{"formula": "Na₂Hg₂AsP", "sg": "P-4m2, tetragonal", "xc": "r2SCAN", "density ρ [g/cc]": 6.747, "mean nearest-neighbour distance [angstrom]": 2.793, "unit-cell parameter a [angstrom]": 4.585, "cell length c [angstrom]": 6.475, "avg. NN distance at the Hg site (10 neighbors) [angstrom]": 3.067}
{"formula": "AsCl₅", "sg": "P2₁/c, monoclinic", "xc": "r2SCAN+D3(BJ)", "density ρ [g/cc]": 2.626, "mean nearest-neighbour distance [angstrom]": 2.183, "unit-cell parameter a [angstrom]": 9.441, "b-axis lattice constant [angstrom]": 11.59, "cell length c [angstrom]": 11.98, "conventional unit cell angle β [°]": 103.1}
{"formula": "InYS₂", "sg": "Cmme, orthorhombic", "xc": "PBEsol", "density ρ [g/cc]": 5.185, "mean nearest-neighbour distance [angstrom]": 2.868, "unit-cell parameter a [angstrom]": 6.904, "b-axis lattice constant [angstrom]": 14.31, "cell length c [angstrom]": 3.473, "avg. NN distance at the Y site (2 neighbors) [angstrom]": 2.861}
{"formula": "BaMgPb", "sg": "P4/nmm, tetragonal", "xc": "r2SCAN", "density ρ [g/cc]": 5.973, "mean nearest-neighbour distance [angstrom]": 3.258, "unit-cell parameter a [angstrom]": 4.988, "cell length c [angstrom]": 8.242, "avg. NN distance at the Mg site (4 neighbors) [angstrom]": 3.062}
{"formula": "Cs₂SiF₆", "sg": "Fm-3m, cubic", "experimental value": "a = 8.89 Å", "xc": "PBEsol", "density ρ [g/cc]": 3.942, "mean nearest-neighbour distance [angstrom]": 2.034, "unit-cell parameter a [angstrom]": 8.825, "avg. NN distance at the Si site (6 neighbors) [angstrom]": 1.713}
{"formula": "CoPd3Fe3", "sg": "R3m", "xc": "r2SCAN", "density ρ [g/cc]": 9.677, "mean nearest-neighbour distance [angstrom]": 2.550, "unit-cell parameter a [angstrom]": 2.716, "cell length c [angstrom]": 43.97, "avg. NN distance at the Fe site (12 neighbors) [angstrom]": 2.647}
{"formula": "InSbS₂", "sg": "C2/m, monoclinic", "xc": "HSE06", "density ρ [g/cc]": 4.668, "mean nearest-neighbour distance [angstrom]": 2.526, "unit-cell parameter a [angstrom]": 16.65, "b-axis lattice constant [angstrom]": 3.946, "cell length c [angstrom]": 6.524, "conventional unit cell angle β [°]": 93.15}
{"formula": "TaWC₂", "sg": "Imm2, orthorhombic", "xc": "r2SCAN", "density ρ [g/cc]": 14.77, "mean nearest-neighbour distance [angstrom]": 2.209, "unit-cell parameter a [angstrom]": 2.969, "b-axis lattice constant [angstrom]": 11.42, "cell length c [angstrom]": 5.158, "avg. NN distance at the C site (6 neighbors) [angstrom]": 2.233}
{"formula": "Pd₆Mg₂B", "sg": "Fm-3m, cubic", "xc": "r2SCAN", "density ρ [g/cc]": 8.854, "mean nearest-neighbour distance [angstrom]": 2.241, "unit-cell parameter a [angstrom]": 8.060, "avg. NN distance at the Mg site (12 neighbors) [angstrom]": 2.850}
{"formula": "TaWGe", "sg": "P-62m", "xc": "PBEsol", "density ρ [g/cc]": 15.39, "mean nearest-neighbour distance [angstrom]": 2.592, "unit-cell parameter a [angstrom]": 7.038, "cell length c [angstrom]": 3.300, "avg. NN distance at the W site (4 neighbors) [angstrom]": 2.554}
{"formula": "Sn₃CuO₄", "sg": "Amm2, orthorhombic", "xc": "r2SCAN+rVV10", "density ρ [g/cc]": 5.924, "mean nearest-neighbour distance [angstrom]": 2.052, "unit-cell parameter a [angstrom]": 3.905, "b-axis lattice constant [angstrom]": 7.274, "cell length c [angstrom]": 9.548, "avg. NN distance at the Cu site (4 neighbors) [angstrom]": 1.935}
{"formula": "Ba₂Mg₄AlSn₃", "sg": "P-4m2, tetragonal", "xc": "r2SCAN", "density ρ [g/cc]": 4.396, "mean nearest-neighbour distance [angstrom]": 3.042, "unit-cell parameter a [angstrom]": 4.813, "cell length c [angstrom]": 12.31, "avg. NN distance at the Al site (4 neighbors) [angstrom]": 2.911}